DFT results

PdBi (P63/mmc), Pb substituting for Bi, 1 in 16 by PBEsol => mean density of states in a window of roughly ±0.4 eV centred on EF 0.516 states/eV per atom
GeSc2SeTe3 (010) surface (Imm2), 8.8 Å film by PBE => ionization potential (IP) 4.64 eV
β-niobium subnitride by PBE => V/N 13.6 Å³/atom
AlN2Sc (110) surface (P4/mmm), 10.7 Å film by PET-OMAD-S+D3(BJ) (machine-learned potential) => surface energy σ 1.78 J/m^2
Pb3STe2 (100) surface (I4/mmm), 11.1 Å film by r2SCAN => CBM depth below vacuum 4.31 eV
Fe3Ta (Fm-3m) by PET-OMat-S (machine-learned potential) => G_VRH 69.67 GPa, Hill-averaged Young's modulus 184.7 GPa, maximum zone-centre phonon frequency ω_max of the modelled cell 234.9 1/cm, mixing enthalpy (reference states: Ta and Fe, both in space group Im-3m) -101.7 meV per atom, Voigt-Reuss-Hill Poisson ratio ν_VRH 0.326, polycrystalline longitudinal elastic wave velocity vl 4.904 km s⁻¹
corundum-type gallia by HSE06@PBE => calculated smallest direct gap 4.602 eV [observed: smallest direct gap = 5.3 eV (α (corundum))]
boron nitride (Cmc2_1), neutral N-site vacancy, under +1% of biaxial strain in the (11-20) plane, 32-atom cell by PBEsol => mean outward relaxation of the nearest neighbours around the defect 0.035 Å, largest displacement magnitude among host-lattice atoms 0.113 Å
Ca2Au2Pb (P4/mbm), (100) surface, 11.7 Å film by PBE => vacuum work function 2.50 eV
MoO12TeW2 (P1) by MACE-MPA-0 (machine-learned potential) => G_VRH 77.41 GPa, Hill-averaged Young's modulus 173.6 GPa, maximum zone-centre phonon frequency ω_max of the modelled cell 976.4 1/cm, Voigt-Reuss-Hill Poisson ratio ν_VRH 0.121, polycrystalline longitudinal elastic wave velocity vl 5.578 km s⁻¹, transverse sound velocity vt of the polycrystalline aggregate 3.662 km s⁻¹
Cd2MgS3 (010) surface (Imm2), 6.1 Å film by HSE06@PBE => CBM depth below vacuum 3.64 eV
Na2Au (I4/mcm), (101) surface, 11.2 Å film by LDA => vacuum work function 3.04 eV
beta-trisilicon tetranitride, Ga incorporated on the Si sublattice, 1 in 12 by HSEsol (remark: doubtful) => net spin magnetization integrated over the cell 0.500 μB, maximum local spin moment 0.239 μB
LiZn (110) surface (Pm-3m), 8.6 Å film by PBE+D3(BJ) => mean density of states in a window of roughly ±0.2 eV centred on EF 0.452 states/eV per atom
BrCl3K4 (R-3m), S incorporated on the Br sublattice, 1 in 4 by PBEsol => lattice constant a 4.438 Å, c-axis length 44.18 Å, average distance from the impurity site to the 6 nearest atoms 3.217 Å, volumetric strain based on volume per atom -0.482 %
CaAl2Si2 (P-3m1), (11-20) surface, 4.2 Å film by RPBE => calculated smallest direct gap 0.923 eV
Ga2InN3 (P3m1), O incorporated on the N sublattice (site 2 of 6), 1 in 18 by PBEsol => calculated energy of the lowest unoccupied state relative to the highest occupied state 0.000 eV
B2 RuSc (110) surface (Pm-3m), 9.1 Å film by PBE => mean nearest-neighbor separation 2.722 Å, distance between the top and bottom atomic planes of the slab 6.694 Å, shortest interatomic contact 2.717 Å
Ag2Mg3Zn (P6_3/mmc) by PBEsol => ΔHf 0.05 eV per atom
wurtzite magnesium sulphide by r2SCAN => V/N 22.6 Å³/atom [observed: MgS (Fm-3m): volume = 17.61 Å³/atom (diffraction)]
As2CaCd2 (11-20) surface (P-3m1), 6.7 Å film by PBE => CBM depth below vacuum 4.21 eV
Mg2ZnO3 (P-3m1) by r2SCAN => lattice constant a 2.991 Å, c-axis length 7.306 Å
C2Ge2Si3Sn (P3m1), neutral Si on the Ge site (3-fold site), 32-atom cell, from the pure elements by PBE => energy of formation -0.16 eV
Ge2Sc2Te5 (P-3m1), I incorporated on the Te sublattice (next to 3 Sc), 1 in 20 by PET-OMat-S (machine-learned potential) (remark: doubtful: it includes the strain energy of another functional's geometry) => substitutional energy -0.26 eV
Ge3SiTi2 (100) surface (C2), 8.7 Å film by LDA => mean density of states in a window of roughly ±0.2 eV centred on EF 0.493 states/eV per atom
HfMoNi2Si8 (P2/m) by PBEsol => density ρ 5.802 g/cm^3, mean nearest-neighbor separation 2.353 Å, lattice constant a 6.348 Å, lattice constant b 3.661 Å, c-axis length 7.891 Å, lattice angle β of the conventional cell 105.8 °
ScInO3 (R32), neutral In vacancy, 40-atom cell by r²SCAN+rVV10 => calculated max. energy gap near EF 2.757 eV, calculated energy of the lowest unoccupied state relative to the highest occupied state 0.418 eV
Al2InSb3 (Imm2) by HSE06@PBE => calculated band gap Eg 1.44 eV
HfNCl (R-3m), neutral Li interstitial, under +1.6% of biaxial strain in the (0001) plane (on the ordered crystal's own axes), 24-atom cell, from the pure elements by PBE+D3(BJ) => energy of formation -0.87 eV
Al5As5InP (Pm) by WC => average electron effective mass 0.36 m₀
AlGa2P3 (P3m1) by PBEsol => lattice constant a 3.853 Å, c-axis length 9.435 Å
zinc-blende aluminium phosphide (110) surface, 11.7 Å film by PBE => ionization potential (IP) 5.73 eV